With r2SCAN meta-GGA, we obtain for PdPt<sub>2</sub>Al (No. 123) a volume per atom of 14.7 Å³ per atom. With PET-MAD-S 1.6 (machine-learned potential), we obtain for Ag<sub>3</sub>TlGa<sub>2</sub>Se<sub>6</sub> (No. 82) a volume per atom of 26.2 Å³ per atom. Calculations on FeHg<sub>2</sub>SeTe<sub>2</sub> (No. 12) with DFT (PBEsol) (remark: doubtful: the cells may differ in a second way, such as a distortion that only some of them made, so their differences needn't come from the stated change) yield a volume per atom of 24.2 Å³ per atom. With DFT (PBEsol), we obtain for MgBeZn4S6 (Cm) (-2% uniaxial strain along [100]) a volume per atom of 18.7 Å³ per atom. As measured, PdTe2 (P-3m1) has a volume of 23.90 Å³/atom (113 K, diffraction). Calculations on PdTe2 (P-3m1) with r2SCAN meta-GGA yield a volume per atom of 25.1 Å³ per atom. With r2SCAN meta-GGA, we obtain for CdHfO3 (R-3) a volume per atom of 13.1 Å³ per atom. With DFT (PBEsol), we obtain for Pd<sub>5</sub>Cu (No. 123) a volume per atom of 14.0 Å³ per atom. As measured, LaN (Fm-3m) at ambient pressure has a volume of 18.50 Å³/atom (diffraction). Calculations on rocksalt LaN (No. 225) (at 6 GPa) with vdW-DF3-opt2 yield a volume per atom of 17.6 Å³ per atom. With r2SCAN meta-GGA, we obtain for A15 Cr<sub>3</sub>Ge ((111)-plane biaxial strain: -4.5%) a volume per atom of 11.1 Å³ per atom. Calculations on Pt7Ag (Fm-3m) with DFT (PBEsol) yield a volume per atom of 15.1 Å³ per atom. With DFT (PBEsol), we obtain for In<sub>2</sub>Al<sub>4</sub>PSb<sub>5</sub> (No. 8) ((001)-plane biaxial strain: -1.2%) a volume per atom of 28.9 Å³ per atom. With SG4, we obtain for ZrPt<sub>3</sub>Ge<sub>2</sub>Si<sub>2</sub> (No. 6) a volume per atom of 16.8 Å³ per atom. With r2SCAN meta-GGA, we obtain for Sr<sub>2</sub>RhZnN (No. 123) a volume per atom of 22.1 Å³ per atom. Calculations on monoclinic AlNbO<sub>4</sub> with DFT (PBEsol) yield a volume per atom of 11.7 Å³ per atom. Calculations on ZrSPo (Pnma) (+1% uniaxial strain along [100]) with r2SCAN+D3(BJ) yield a volume per atom of 28.5 Å³ per atom. Experiment gives C2H5O3Re (P21/c) at ambient pressure a volume of 11.16 Å³/atom (150 K, diffraction). Calculations on C<sub>2</sub>H<sub>5</sub>O<sub>3</sub>Re (No. 14) (at 4.5 GPa) with r2SCAN+D3(BJ) yield a volume per atom of 8.7 Å³ per atom.